At the GGA-PBEsol level, MgCd$_{2}$Zn$_{2}$O$_{5}$ (Cm) shows an atomic volume of 13.4 Å^3/atom.

According to GGA-PBEsol, MnRu$_{2}$Ga (R-3m) (-1.5% (10-10) biaxial strain) has an atomic volume of 12.7 Å^3/atom.

According to MACE-MPA-0 (machine-learned potential), Pb$_{3}$SnCd$_{2}$S$_{6}$ (P-3m1) has an atomic volume of 24.5 Å^3/atom.

At the r²SCAN level, InAlP$_{2}$ (P-4m2) shows an atomic volume of 23.0 Å^3/atom.

At the MACE-MPA-0 (machine-learned potential) level, Zn$_{2}$InSb$_{2}$ (P-3m1) shows an atomic volume of 26.1 Å^3/atom.

At the PET-MAD-S 1.6 (machine-learned potential) level, Y$_{2}$Ni$_{8}$SiGe (Immm) (+2% (001) biaxial strain) shows an atomic volume of 13.8 Å^3/atom.

According to PET-OMat-S (machine-learned potential), YCuAlGa (Cmc2$_{1}$) has an atomic volume of 18.0 Å^3/atom.

According to SevenNet-l3i5+D3(BJ) (machine-learned potential), C$_{4}$H$_{6}$Cl$_{10}$Ge$_{4}$ (P-1) has an atomic volume of 19.4 Å^3/atom.

At the r²SCAN level, Nb$_{15}$V (Cmmm) shows an atomic volume of 17.7 Å^3/atom.

As measured, Sr2CuO2Cl2 (I4/mmm) has a volume of 17.63 Å³/atom (diffraction). According to GGA-PBEsol, Sr$_{2}$CuO$_{2}$Cl$_{2}$ (I4/mmm) has an atomic volume of 17.2 Å^3/atom.

Experimentally, MgSb2O6 (P42/mnm) has a volume of 10.97 Å³/atom (diffraction). According to r²SCAN, MgSb$_{2}$O$_{6}$ (P-31m) has an atomic volume of 11.6 Å^3/atom.

Experimentally, CaCO3 (R-3c) has a volume of 12.25 Å³/atom (297 K, diffraction). According to HSE, CaCO$_{3}$ (R32) has an atomic volume of 12.6 Å^3/atom.

Experimentally, unstrained FeGa3 (P42/mnm) has a volume of 16.12 Å³/atom (diffraction). According to MACE-MPA-0+D3(BJ) (machine-learned potential), FeGa$_{3}$ (P4$_{2}$/mnm) (under uniaxial strain of -0.75% in the [100] direction) has an atomic volume of 15.2 Å^3/atom.

At the GFN1-xTB (tight binding) level, TiPtS$_{2}$Se$_{2}$ (P-3m1) (remark: doubtful: it relaxed to a cell whose proportions differ from the given one's by over 8%) shows an atomic volume of 17.7 Å^3/atom.

According to r²SCAN, FeAg$_{12}$In$_{3}$ (P4/mmm) has an atomic volume of 17.9 Å^3/atom.

According to SevenNet-0+D3(BJ) (machine-learned potential), NaSrHfNbO$_{6}$ (F-43m) (+1% (001) biaxial strain) has an atomic volume of 13.6 Å^3/atom.